Calculated properties

Calculations on LiYBr4 in P2/m (+1% uniaxial strain along [010]) with LDA (VWN) yield a calculated band gap of 3.0 eV. Calculations on CsCu2P in I41/amd (at 0.5 GPa) with r²SCAN yield a calculated band gap of 1.0 eV. Calculations on thortveitite (Sc2Si2O7) with HSE yield a calculated band gap of 6.5 eV. With HSE, we obtain for BAl3Sb2As2 in Cmm2 a calculated band gap of 0.5 eV. With HSEsol+SOC, we obtain for CaAu4In2Sn in R-3m (remark: doubtful: it relaxed to a cell whose proportions differ from the given one's by over 8%) a calculated band gap of 0.0 eV. Calculations on Fe7Ni in Pmmm (-0.75% biaxial strain in the (001) plane) with LDA yield a calculated band gap of 0.0 eV. Calculations on CaCo3CuB in P6/mmm (-0.75% biaxial strain in the (0001) plane) with GGA-PBEsol yield a calculated band gap of 0.0 eV. With r²SCAN, we obtain for CrCo2Ge in P4/mmm (at 2 GPa) a calculated band gap of 0.0 eV. With GGA-PBEsol, we obtain for Ir2Rh4Al3Ge3 in Pmmm a calculated band gap of 0.0 eV. With HSE, we obtain for NpBr3 in P63/m (+2.4% biaxial strain in the (0001) plane) a calculated band gap of 3.3 eV. With DD-RSH-CAM+SOC, we obtain for Y3NbO7 in Cmcm a calculated band gap of 5.5 eV. With HSE, we obtain for KTlO in C2/m (+0.8% uniaxial strain along [100]) a calculated band gap of 1.8 eV. With HSE, we obtain for FePt4Zn in P4/mmm (-1.5% biaxial strain in the (001) plane) a calculated band gap of 0.0 eV. Calculations on Sn5SSe3Te in I4mm (-1% uniaxial strain along [001]) with HSE03 (remark: doubtful: the gap is so narrow that the bands may be crossed or inverted) yield a calculated band gap of 0.1 eV. With BEEF-vdW, we obtain for C7H8N4Te in P21 (at 3 GPa) a calculated band gap of 1.1 eV. With HSE, we obtain for tetragonal AgInS2 (+0.75% biaxial strain in the (001) plane) a calculated band gap of 1.5 eV. When unstrained AgInS2 (chalcopyrite, I-42d) is measured, the band gap is 1.9 eV (298 K, low-temperature form). With HSE, we obtain for NpMn2Ge2 in I4/mmm (remark: not the ground state) a calculated band gap of 0.0 eV. Calculations on CdGd3O in R-3m with PBEsol+U yield a calculated band gap of 0.0 eV. Calculations on Fr2TeCl6 in Fm-3m (+2.4% biaxial strain in the (110) plane) with LAK yield a calculated band gap of 2.9 eV. With HSE, we obtain for RbTlZn2Bi2 in P-3m1 a calculated band gap of 0.0 eV. Calculations on Sr2PtCu in P63/mmc (-3% biaxial strain in the (0001) plane) with r2SCAN+SOC yield a calculated band gap of 0.0 eV. Calculations on chalcopyrite CuBSe2 (at 3 GPa) with HSE yield a calculated band gap of 2.3 eV. With HSE03, we obtain for Ba4Zr3TiO12 in P4/mmm (at 8 GPa) a calculated band gap of 3.1 eV. Calculations on NbS2 in R-3m (+2.4% biaxial strain in the (0001) plane, other dimensions held) with HSE12s yield a calculated band gap of 0.0 eV. Experimentally, unstrained NbS2 (2H, P63/mmc) has a band gap of 0 eV (a metal, no gap). With HSE06@PBE, we obtain for Lu2TaNbO8 in P2 a calculated band gap of 5.6 eV. With HSE, we obtain for Al8N4AsP3 in Cm (+0.75% uniaxial strain along [010]) a calculated band gap of 0.8 eV. Calculations on Ir2Ni4In2C in P4/mmm with GGA-PBEsol yield a calculated band gap of 0.0 eV. Calculations on MnI3 in P63/mcm (spins parallel) with HSE yield a calculated band gap of 0.0 eV. Calculations on wurtzite-derived Zn2PN3 (-1% biaxial strain in the (001) plane) with DSH yield a calculated band gap of 4.7 eV. In the lab, unstrained Zn2PN3 (Cmc21) shows a band gap of 4.2 eV (powder, N K-edge X-ray emission and absorption spectroscopy). Calculations on TmMn2Sn2 in I4/mmm with HSE (remark: doubtful: it relaxed to a cell whose proportions differ from the given one's by over 8%) yield a calculated band gap of 0.0 eV. Calculations on Sr2ZrTaO6 in I4/m with r²SCAN yield a calculated band gap of 0.0 eV. With TPSS, we obtain for rhombohedral perovskite LaAlO3 a calculated band gap of 4.0 eV. In the lab, it shows a band gap of 5.6 eV (perovskite).